First-principles data

[PBEsol+DMFT] MoCoRhGa (P4/mmm), 2/2 superlattice: theoretical band gap = 0.00 eV
[PBEsol+DMFT] Ir3PtNi2 (P3m1): theoretical band gap = 0.00 eV
[revM11] SnSeS (P3m1), 4/4 superlattice: theoretical band gap = 5.42 eV; vs measured: SnSeS (alloy, P-3m1): band gap 1.59 eV (nanostructure, diffuse reflectance)
[DFT-HSE06] Ca4AgAuN2 (Amm2), 1/1 superlattice (remark: doubtful: the gap is so narrow that the bands may be crossed or inverted): theoretical band gap = 0.06 eV
[r2SCAN-L] Nb4Cr2IrRh (P4/mmm), 2/2 superlattice: theoretical band gap = 0.00 eV
[DFT-HSE06] Sc8FeRuCo2 (P422), 1/1 superlattice: theoretical band gap = 0.00 eV
[HSE06+D3(BJ)] ordered Hf0.5Ti0.5S2 (P-3m1), 2/2 superlattice: theoretical band gap = 0.56 eV
[DFT-r2SCAN] K2CAs2 (C2/m): theoretical band gap = 1.62 eV
[DFT-HSE06] ordered In2Te0.5S0.5 (C2/m), 2/2 superlattice: theoretical band gap = 0.00 eV
[PBEsol+U] YErPd2As2P2 (P4mm), 1/1 superlattice: theoretical band gap = 0.00 eV
[DD-r2SCANH+SOC] LaLuO3 (P2/c), 2/2 superlattice: theoretical band gap = 6.15 eV; vs measured: LaLuO3 (Pnma): optical gap 5.6 eV (at an unstated temperature, on a single crystal)
[DFT (LDA)] Zn2C3 (C2/m): theoretical band gap = 0.44 eV
[DFT-HSE06] LaCoInGaBi (Pmmm), 1 + 1 superlattice: theoretical band gap = 0.00 eV
[MS2] V4Pt (R-3m): theoretical band gap = 0.00 eV
[DD-PBE0] Mg2TiGeO6 (C2/m), 1/1 superlattice: theoretical band gap = 4.27 eV
[HSE06+D3(BJ)] Ni2AsSe2, two-dimensional structure, two monolayers stacked with a 180° twist, selenium above selenium: theoretical band gap = 0.00 eV
[DFT-r2SCAN] LaYMgGa (P4mm): theoretical band gap = 0.00 eV
[DFT-r2SCAN] VCuAl (P4/nmm): theoretical band gap = 0.00 eV
[DFT-HSE06] Ba2CuAgSb2 (P-6m2), 1/1 superlattice: theoretical band gap = 0.49 eV
[WC+SOC] MgPtAl (P63/mmc): theoretical band gap = 0.00 eV
[DFT-HSE06] ordered TaAs0.5P0.5 (Pmm2), 2/2 superlattice: theoretical band gap = 0.00 eV
[WC] RuNi (P4/nmm): theoretical band gap = 0.00 eV
[PBEsol+D3(BJ)] SiS2, sheet, two layers, turned 180°, S over a deeper S: theoretical band gap = 1.19 eV
[v2-sregTM] VZnCd2 (P4/mmm): theoretical band gap = 0.00 eV